First-principles data

Sc4InAl [P-6m2] was studied in DFT-HSE06, where its volume equals 22.3 Å³/atom.
Within PET-MAD-S 1.6 (machine-learned potential), Au2LiZn4 [R-3m, No. 166] is found to have a volume of 16.1 Å³/atom.
Al5NP3Sb [R3m, No. 160] was studied in PET-OMat-S (machine-learned potential), where its volume equals 20.2 Å³/atom.
Within PET-MAD-S 1.6 (machine-learned potential), AlCaMgZn [F-43m, No. 216] (P = 6 GPa) is found to have a volume of 18.9 Å³/atom.
Within r2SCAN+D3(BJ), Mg2SeTe [P3m1, No. 156] is found to have a volume of 29.3 Å³/atom.
Within PET-OMat-S (machine-learned potential), AuCaGaIn [C2/m, No. 12] (P = 3 GPa) is found to have a volume of 21.4 Å³/atom.
CuAuIn [Imma] was studied in OFR2, where its volume equals 18.8 Å³/atom.
When F6GaLiRb2 (R-3m) is measured, the volume is 14.17 Å³/atom (diffraction). Within DFT-PBEsol, F6GaLiRb2 [Fm-3m, No. 225] is found to have a volume of 13.6 Å³/atom.
Within DFT-r2SCAN, PtTiZr [Imma, No. 74] is found to have a volume of 17.9 Å³/atom.
Within DFT-HSE06, Mg4CuGa [I422] is found to have a volume of 19.3 Å³/atom.
O4SiSn [Cmmm, No. 65] (P = 15 GPa) was studied in PET-OMat-S+D3(BJ) (machine-learned potential), where its volume equals 9.5 Å³/atom.
Within rev-vdW-DF2, C2Ta3 [P-3m1, No. 164] is found to have a volume of 12.7 Å³/atom.
CSiY3 [Pm-3m, No. 221] was studied in DFT-r2SCAN, where its volume equals 22.0 Å³/atom.
Within PET-MAD-S 1.6 (machine-learned potential), ZrTiSi2 [Amm2] is found to have a volume of 16.3 Å³/atom.
Within DFT-PBEsol, Lu7InO12 [Pm] is found to have a volume of 11.8 Å³/atom.
AsGa2In2P3 [Cmm2, No. 35] was studied in DFT-PBEsol, where its volume equals 23.3 Å³/atom.
stannite silver zinc tin sulfide was studied in PET-OMAD-S (machine-learned potential), where its volume equals 22.3 Å³/atom.
Ir5Pt3 [P4/mmm, No. 123] (P = 2.5 GPa) was studied in DFT-PBEsol, where its volume equals 14.3 Å³/atom.
Within DFT-HSE06, Ag2AuPdSc2 [Amm2, No. 38] is found to have a volume of 18.2 Å³/atom.
AgKTe [P-6m2, No. 187] was studied in r2SCAN+SOC, where its volume equals 32.4 Å³/atom.
Within DFT-HSE06, Mo4TaW3 [Pmmm, No. 47] (+1.5% isotropic strain within the (100) plane) is found to have a volume of 16.2 Å³/atom.
Au2Bi2CsK2Rb [Pm, No. 6] was studied in DFT-r2SCAN, where its volume equals 39.2 Å³/atom.
Within SOGGA, Co3PtSi8 [Pm-3m, No. 221] is found to have a volume of 13.2 Å³/atom.
Within DFT-HSE06, MgZr6Al [P4/mmm] is found to have a volume of 21.6 Å³/atom.
monoclinic silicon arsenide (P = 6 GPa) was studied in HSE06+D3(BJ), where its volume equals 18.9 Å³/atom.
C3Si4Sn3 [R3m, No. 160] was studied in DFT-r2SCAN, where its volume equals 17.9 Å³/atom.
Within DFT-HSE06, Hg3SSe2TeZn [Pm, No. 6] is found to have a volume of 28.2 Å³/atom.
Within DFT-HSE06, Ba3CuN2O [P4/mmm, No. 123] is found to have a volume of 21.2 Å³/atom.
Within DFT-PBEsol, MgSe3Te2Zn4 [R3m, No. 160] (-1% isotropic strain within the (0001) plane) is found to have a volume of 25.1 Å³/atom.
Within PET-OMAD-S (machine-learned potential), LiZrPdAl [F-43m] is found to have a volume of 15.7 Å³/atom.
Within DFT-HSE06, Al4GaInN3P3 [Cm, No. 8] (uniaxial strain ∥ [100]: +1.5%) is found to have a volume of 15.9 Å³/atom.
Within DFT-PBEsol, CaInCrF6 [P312] is found to have a volume of 17.2 Å³/atom.